Calculated properties

At the HSE06 hybrid DFT level, RbCrVCl6 (P-31c) (+0.5% biaxial strain in the (0001) plane) shows a largest spin moment on one atom of 3.004 μB, an energy relative to the unstrained cell of 0.165 meV/atom and a mean in-plane stress, positive in tension of 0.250 GPa. According to AM05, ordered Ag2GeS2Te0.5Se0.5 (Cm) ((001) plane strained biaxially by +1%) has a computed smallest direct gap of 0.475 eV. At the rev-vdW-DF2 level, CuS2C2O6F6 (P-1) (-1% axial strain in the [010] direction) shows a net magnetic moment of 0.1 μB/atom. According to r2SCAN meta-GGA, 4H-GeC (P63mc) (-4.5% uniaxial strain along [0001], other dimensions held) has a mean electron effective mass of 0.33 m_e. At the MACE-MPA-0 (machine-learned potential) level, RbInHf2O6 (P4/mmm) shows a volume of 15 Å³/atom. According to DFT-LDA, Sn2SiSe3S (Cm) (Cm-type order, 39% pairs of dissimilar atoms) (remark: doubtful: it includes the strain energy of another functional's geometry) has an energy relative to the Cm order with 56% unlike pairs of 5.683 meV/atom. According to DD-r²SCANH, Cs2LiRhF6 (P-3m1) (+1% axial strain in the [11-20] direction) has a computed band gap of 7.8 eV. According to rVV10, Mn3Sn (Fm-3m) (remark: not the ground state; doubtful) has a volume of 14 Å³/atom. Experimentally, Mn3Sn (P63/mmc) has a volume of 15.77 Å³/atom (diffraction).